Computed values

When Mg2Hg2STe3 [Cm] is calculated with PBEsol, the V/N is 31.4 Å³ per atom.

When a scheelite-type KRuO4(100) slab (8.5 Å slab) is calculated with PBEsol, the density of states N(E) averaged over approximately EF ± 0.2 eV is 0.709 states/eV per atom, the spin polarisation near the Fermi level is 79.27 % and the largest atomic spin magnetic moment is 0.610 Bohr magnetons.

When an ordered In0.5Ga0.5S(010) slab [No. 11] (11.0 Å slab) is calculated with LDA, the conduction band minimum below the vacuum level is 3.82 eV.

We ran PBEsol on a V_Al^0 center in Ba2CaPt7Al2 [No. 166] (pure-element reservoirs, 48-atom supercell) (remark: doubtful: it relaxed to a cell whose proportions differ from the given one's by over 8%) and found that its energy of formation is 2.69 eV.

When a Nb_Pd center in NiAs-type PdTe (sublattice concentration 1/16) is calculated with HSE06 (remark: doubtful: it includes the strain energy of another functional's geometry), the ΔE_sub is 0.71 eV.

We ran PET-MAD-S 1.6 (machine-learned potential) on LaTlSeTe [No. 160] and found that its elastic modulus C44 is 16.27 GPa, its Voigt-Reuss-Hill Poisson ratio ν_VRH is 0.260, its polycrystalline longitudinal sound velocity is 2.755 km/s, its polycrystalline transverse sound velocity is 1.569 km/s and its Debye temperature from elastic constants is 157.9 K.

We ran GAM on TiNiSi-type MnCoSi and found that its calculated Eg is 0.00 eV.

When an ordered In0.4Al0.6Sb(100) slab [No. 119] (8.9 Å slab) is calculated with HSE06, the calculated Eg is 1.25 eV.

When a Ru_Mg center in chalcopyrite MgSiP2 (sublattice concentration 1/10) is calculated with HSE06, the calculated maximum gap around the Fermi energy is 1.337 eV, the calculated gap between the highest occupied and lowest unoccupied levels is 1.337 eV, the total spin magnetic moment of the cell is 2 Bohr magnetons and the largest atomic spin magnetic moment is 1.196 Bohr magnetons. In the lab, undoped MgSiP2 (chalcopyrite, I-42d) shows a band gap of 2.34 eV (UV-vis-NIR transmittance).

We ran HSE12s on Pd5Zn2Si [No. 55] and found that its calculated Eg is 0.00 eV.

When a neutral Zn vacancy (site 1 of 2) in MgZnO2 [C222] (24-atom cell, from the pure elements) is calculated with HSE06, the energy of formation is 6.45 eV.

When an YNb2B6(10-10) slab [No. 191] (9.4 Å slab) is calculated with PET-OMat-S (machine-learned potential), the surface energy is 3.51 J m⁻².

We ran HSE06+D3(BJ) on Ga2S2Te [C2/m] and found that its density of states N(E) averaged over approximately EF ± 0.4 eV is 0.189 states/eV per atom.

When a neutral Ag vacancy (next to 8 Ag, 4 Mg and 2 Y) in MgY2Ag5 [I4/mmm] (32-atom cell, from the pure elements) is calculated with PBEsol, the energy of formation is 1.07 eV.

We ran PBEsol+DMFT on Cu substituting for Ti (site 1 of 2) in hexagonal BaTiO3 [P63/mmc] (1 in 6) and found that its maximum PM-phase persistent d-shell moment is 0.432 Bohr magnetons and its largest instantaneous d-shell moment m_inst is 0.936 Bohr magnetons.

We ran PBEsol on EuIrPt [No. 74] and found that its V/N is 18.3 Å³ per atom.

When a V_Cd^0 center (site 1 of 2) in CdSnO2 [No. 25] (pure-element reservoirs, 24-atom supercell) is calculated with r²SCAN+rVV10 (remark: doubtful: it includes the strain energy of another functional's geometry), the energy of formation is 2.66 eV.

We ran r2SCAN on Ce substituting for La (16-fold site) in La3Ir7Pt2 [C2/m] (1 in 9) and found that its density of states N(E) averaged over approximately EF ± 0.4 eV is 0.767 states/eV per atom.

When the (001) surface of NbAu2 [Cmcm] (12.0 Å film) is calculated with PBEsol, the work function Φ is 4.92 eV.

We ran PBEsol on a neutral Sr vacancy in SrIrRh2Ga4 [R-3m] (32-atom cell, from the pure elements) and found that its energy of formation is 3.08 eV.

We ran r²SCAN+rVV10 on a neutral Nb vacancy (site 3 of 3) in Nb3MoS7Se [R3m] (36-atom cell) and found that its density of states N(E) averaged over approximately EF ± 0.4 eV is 0.458 states/eV per atom.

We ran r2SCAN on a TaWMoSi6(110) slab [No. 107] (4.5 Å slab) and found that its surface energy is 2.24 J m⁻².

When a W_Ga center in zinc-blende GaP [No. 216] (sublattice concentration 1/16) is calculated with r²SCAN+D3(BJ), the total spin magnetic moment of the cell is 1 Bohr magnetons and the largest atomic spin magnetic moment is 0.540 Bohr magnetons.

When a V_N^0 center in Hf4BN3 [No. 221] (pure-element reservoirs, 32-atom supercell) is calculated with LDA+SOC (remark: doubtful: it includes the strain energy of another functional's geometry), the energy of formation is 4.06 eV.